First-principles data

In experiments on unstrained CuSO4 (Pnma), the highest zone-centre phonon is 1195 cm⁻¹ (powder, Raman). When CuSO₄ (space group I-4) (in the AgSO₄ lattice) is calculated with GGA-PBEsol (remark: doubtful: the cells may be in different spin or electronic states, so their differences needn't come from the stated change; without LO-TO splitting), the highest phonon wavenumber at q = 0 (without LO–TO splitting) is 1015 cm⁻¹.

We ran GGA-PBEsol on intermetallic AuCu₆Zn (space group P4/mmm) and found that its elastic modulus C33 is 194.1 GPa, its elastic modulus C44 is 79.61 GPa, its Voigt-Reuss-Hill Poisson ratio ν_VRH is 0.353, its aggregate compressional wave velocity V_P is 4.629 km s⁻¹, its S-wave velocity of the polycrystalline material is 2.206 km s⁻¹ and its Debye temperature from elastic constants is 319.8 K.

When intermetallic Cu₂Pt (space group Cmcm) is calculated with r²SCAN, the density of states N(E) averaged over approximately E_F ± 0.2 eV is 0.279 states/eV per atom, the direction-averaged Drude plasma frequency is 5.663 eV and the direction-averaged resistivity scaling figure of merit (ρ_0λ) is 11.81 10⁻¹⁶ Ω m².

We ran GFN1-xTB (tight binding) on Ga₄AlP₂As₃ (space group R3m) ((0001)-plane biaxial strain: +3%) and found that its V/N is 24 Å³/atom.

We ran HISS on CSe (space group P2₁3) and found that its calculated minimum direct band gap is 2.869 eV.

When Mg2SnPb3As4 (space group Pm) is calculated with AM05 (remark: doubtful: it includes the strain energy of another functional's geometry), the formation energy referenced to the R-3m phases of MgSn₂As₂ and MgPb₂As₂ is 3.455 meV atom⁻¹.

We ran rMGGAC on the magnesium cadmium zinc telluride MgCdZn₃Te₅ (space group R3m) and found that its m_e* is 0.18 m₀.

We ran GGA-PBEsol on intermetallic TiV₂Ir (space group P4₂/mmc) and found that its V/N is 14 Å³/atom.

We ran GGA-PBEsol on TiMo₂Si₂C₅ (space group R3m) ((0001)-plane biaxial strain: +1%) and found that its lowest zone-centre optic mode frequency (negative when imaginary) is 58.19 cm⁻¹.

When Sc₂Zr₂CoNiZn₂ (space group I4mm) (at a pressure of 8 GPa) is calculated with GGA-PBEsol, the lowest zone-centre optic mode frequency (negative when imaginary) is 98.44 cm⁻¹.

When LaHgPO (space group P4/nmm) is calculated with r²SCAN (remark: without LO-TO splitting), the highest phonon wavenumber at q = 0 (without LO–TO splitting) is 410 cm⁻¹.

When unstrained CaMg2Bi2 (P-3m1) is measured, the volume is 29.57 Å³/atom (173 K, diffraction). We ran r²SCAN on intermetallic CaMg₂Bi₂ (space group P-3m1) ((0001)-plane biaxial strain: -0.75%) and found that its V/N is 30 Å³/atom.

We ran PET-OMAD-S (machine-learned potential) on the magnesium sulfide MgS₂ (space group Pa-3) ((001)-plane biaxial strain: +2%) and found that its E_strained − E_unstrained is 5.745 meV atom⁻¹ and its average in-plane stress (tensile positive) is 2.387 GPa.

When the ruthenium gallium germanide RuGaGe (space group F-43m) is calculated with GGA-PBEsol, the Debye temperature from elastic constants is 216.4 K.

When Ti₃SeO₅ (space group P31m) is calculated with DD-PBE0, the calculated minimum direct band gap is 3.294 eV.

When Y₂TeSe (space group R3m) (ε = +1.5% along [11-20], all other strain components zero) is calculated with PET-OMat-S (machine-learned potential), the E_strained − E_unstrained is 1.851 meV atom⁻¹ and the uniaxial stress (tension positive) is 1.458 GPa.

When the tantalum arsenide TaAs (space group R3m) is calculated with OFR2, the V/N is 17 Å³/atom.

We ran r2SCAN+SOC on Mg5ZnSe2Te4 (space group P3m1) and found that its V/N is 30 Å³/atom.

We ran optB88-vdW on intermetallic LaZr₂Ir₂ (space group I4/mmm) and found that its V/N is 23 Å³/atom.

We ran MACE-MPA-0 (machine-learned potential) on AgPt2Si (space group C2/m) and found that its bulk modulus B_0 is 108 GPa.

When Mg2Cd2HgTe5 (space group Imm2) (-0.8% biaxial strain in the (100) plane) is calculated with r²SCAN, the a is 4.663 Å, the b lattice parameter is 22.91 Å, the lattice parameter c is 6.439 Å, the ρ_calc is 5.369 g/cm³, the average nearest-neighbor distance ⟨d_NN⟩ is 2.800 Å and the smallest first-neighbour distance of mercury is 2.844 Å.

When intermetallic Co₄Rh (space group I4/m) ((001)-plane biaxial strain: +1%) is calculated with HSE, the total magnetic moment per atom is 1.8 μB/atom.

We ran mBEEF on intermetallic TaMoW₂ (space group Fm-3m) (in the TaNbW₂ lattice) and found that its density of states N(E) averaged over approximately E_F ± 0.2 eV is 0.381 states/eV per atom and its average v_F is 7.997 10⁵ m/s.

We ran HISS on ZrAu2In (space group Pmmm) (on the lattice of ZrIr2In) and found that its density of states N(E) averaged over approximately E_F ± 0.2 eV is 0.394 states/eV per atom and its average v_F is 7.059 10⁵ m/s.

We ran r²SCAN on AcSCl (space group F-43m) ((111)-plane biaxial strain: +0.5%) and found that its static dielectric constant is 12.

We ran r²SCAN on Pb₃Sn₂SeTe₄ (space group I4mm) and found that its a is 4.531 Å, its lattice parameter c is 32.22 Å, its ρ_calc is 7.274 g/cm³, its average nearest-neighbor distance ⟨d_NN⟩ is 3.061 Å, its smallest first-neighbour distance of lead is 3.128 Å and its largest Pb–ligand distance in the first coordination shell is 3.442 Å.

Measurements on YAg (B2 (CsCl type), Pm-3m) find a band gap of 0 eV (a metal, no gap). When YAg (space group Cmcm) is calculated with HSE, the calculated electronic band gap is 0.0 eV.

When Li₂TlPBr₆ (space group R-3) is calculated with LDA, the calculated electronic band gap is 2.0 eV.

We ran GFN1-xTB (tight binding) on Ga3Al2P3As2 (space group Imm2) and found that its lowest zone-centre optic mode frequency (negative when imaginary) is 55.79 cm⁻¹.

We ran PBEsol+DMFT on intermetallic Mn₂Fe₄Al₃In₃ (space group I4/mmm) and found that its largest paramagnetic-state d-shell local moment at long times is 2.707 μB and its maximum instantaneous local moment of a d shell is 3.059 μB.

We ran TM on the cesium indium oxide CsInO₂ (space group R3m) and found that its hole conductivity effective mass (directional harmonic mean) is 0.945 m₀.

When RbScGeBr2Cl4 (space group C2) is calculated with PET-OMat-S (machine-learned potential), the Hill-averaged shear modulus G_H is 5.06 GPa, the VRH-averaged elastic modulus E is 13.49 GPa, the ω_max(Γ) of the simulation cell is 286.8 cm⁻¹, the formation energy referenced to the P312 phases of RbScGeCl₆ and RbScGeBr₆ is -1.014 meV atom⁻¹, the Voigt-Reuss-Hill Poisson ratio ν_VRH is 0.334 and the aggregate compressional wave velocity V_P is 2.730 km s⁻¹.